DFT results

Task: estimate the DFT-LDA result for LiBe2Ge2 (space group P4/nmm, tetragonal).
Answer: mass per unit volume 4.102 g/cm3, avg. NN distance r_NN 2.361 Å, a 3.701 Å, lattice constant c 10.06 Å and average nearest-neighbor distance at the 16-coordinate Li site 2.985 Å

Q: What does PBE+D3(BJ) give for MgSn5O6 (space group Pm, monoclinic) (under 7.5 GPa) (remark: doubtful: the gap is so narrow that the bands may be inverted)?
A: The directional harmonic mean hole mass ⟨1/m_h*⟩⁻¹ is 0.739 m_e.

Task: estimate the optB88-vdW result for W4S3Se2Te3 (space group Pm, monoclinic) ((001) in-plane biaxial strain of +3%).
Answer: energy difference ΔE with respect to the unstrained lattice 23.91 meV per atom and mean biaxial stress (tension positive) 5.139 GPa

Task: estimate the DFT-LDA result for KCaBi (space group P4/nmm, tetragonal) (remark: without LO-TO splitting).
Answer: highest Γ-point phonon frequency 203 cm^-1

Task: estimate the rev-vdW-DF2 result for CuGaO2 (space group Cmc21) (+4.5% biaxial strain in the (010) plane).
Answer: longest O–neighbour distance in the first coordination sphere 2.292 Å and out-of-plane strain ε_⊥ for the (010) orientation -4.309 %

Task: estimate the WC result for V6O7F5 (space group Amm2, orthorhombic) (Amm2 site ordering, fraction of unlike pairs = 60%) (remark: doubtful: it includes the strain energy of another functional's geometry).
Answer: E − E(Amm2 order, 62% unlike pairs) -0.005 meV per atom

Q: What does r2SCAN meta-GGA give for YMg3 (space group Fm-3m, cubic) (under 3 GPa)?
A: The DOS near E_F (about ±0.2 eV) is 0.399 states/eV per atom and the average v_F is 7.072 10⁵ m/s.

Experimentally, GaSb (F-43m) has a Knoop hardness of 450 kgf/mm² (25 g load, orientation-dependent), a longitudinal speed of sound of 4.26 km/s (298 K), a transverse speed of sound of 2.52 km/s and a Debye temperature of 265 K.
Q: What does DFT (PBEsol) give for zinc-blende GaSb (space group F-43m)?
A: The empirically predicted hardness H_V is 4.605 GPa, the polycrystalline P-wave velocity is 4.050 km/s, the polycrystalline transverse sound velocity is 2.341 km/s and the θ_D^el is 253.1 K.

As measured, LiCl (Fm-3m) has a band gap of 9.4 eV.
Task: estimate the GW (G₀W₀@LDA) result for wurtzite lithium chloride.
Answer: calculated band gap 8.8 eV

Task: estimate the DFT-LDA result for SrBi3 (space group Pm-3m, cubic) (remark: doubtful).
Answer: DOS near E_F (about ±0.2 eV) 0.477 states/eV per atom and average v_F 9.277 10⁵ m/s

Q: What does PBE+U give for TlCrV2O8 (space group P2_1/m, monoclinic)?
A: The heat of formation is -2.0 eV per atom.

Q: What does DFT (PBE) give for cubic bismuth iron oxide (remark: doubtful: it includes the strain energy of another functional's geometry)?
A: The energy difference ΔE with respect to the R3c phase is 102.8 meV per atom.

Q: What does r2SCAN meta-GGA give for SnGeTe2 (space group R-3m, rhombohedral)?
A: The atomic volume is 29 Å³ per atom.

When Cr2F5 (C2/c) is measured, the ordered moment is 2.66 μB (for Cr, 2 K, neutron powder diffraction).
Task: estimate the r2SCAN meta-GGA result for Cr2F5 (space group C2/c) (spins ferromagnetic).
Answer: largest local spin magnetic moment μ_spin 3.654 μ_B

Task: estimate the MACE-MPA-0 (machine-learned potential) result for TaWN2 (space group Imm2, orthorhombic).
Answer: heat of formation -0.7 eV per atom

Q: What does SCAN give for Sn3SiO8 (space group R-3, rhombohedral)?
A: The atomic volume is 10 Å³ per atom.